First-principles data

formula  space group  case  functional  remark  result  measured
HfVO4  P21  (0 0 1)-oriented surface, 5.0 Å film  HSE06 hybrid DFT  -  total magnetic moment per atom 0.17 μB/atom  -
GeHfSiO6  P2  -  DFT (PBE)  -  volume 18.5 A^3/atom  -
B27 TiSi  -  -  DFT (PBEsol)  -  E_f -0.86 eV/atom  formation enthalpy = -159 kJ/mol
GaAlO3  R-3  (11-20)-oriented surface, 9.9 Å film  HSE06@PBE  -  computed band-gap energy 3.88 eV  GaAlO3 (alloy, R-3c): band gap = 6.45 eV (film, XPS energy-loss onset)
D019 YAl3  -  neutral Y vacancy, 24-atom cell  r2SCAN meta-GGA  -  density of states within about 0.4 eV of the Fermi energy 0.393 states/eV per atom  -
In5NAs4  Cm  -  DFT (PBE)  -  density of states within about 0.4 eV of the Fermi energy 0.101 states/eV per atom  -
TaVRu2  P4/mmm  (1 1 0)-oriented surface, 10.3 Å film  DFT-LDA  doubtful: it includes the strain energy of another functional's geometry  specific surface energy 3.07 J m-2  -
Cd4As2S  P3m1  (11-20)-oriented surface, 8.9 Å film  DFT (PBEsol)  -  CBM depth below vacuum 4.27 eV  -